Simulation summary

According to CAM-B3LYP, double perovskite Cs2NaFeCl6 [Fm-3m] (on the r2SCAN+U+rVV10 structure) has a calculated energy gap of 6.10 eV. When it is measured, the band gap is 2.07 eV.
At the r²SCAN with its own U and V level, MnGeP2 chalcopyrite (geometry: r2SCAN) shows a calculated energy gap of 1.65 eV.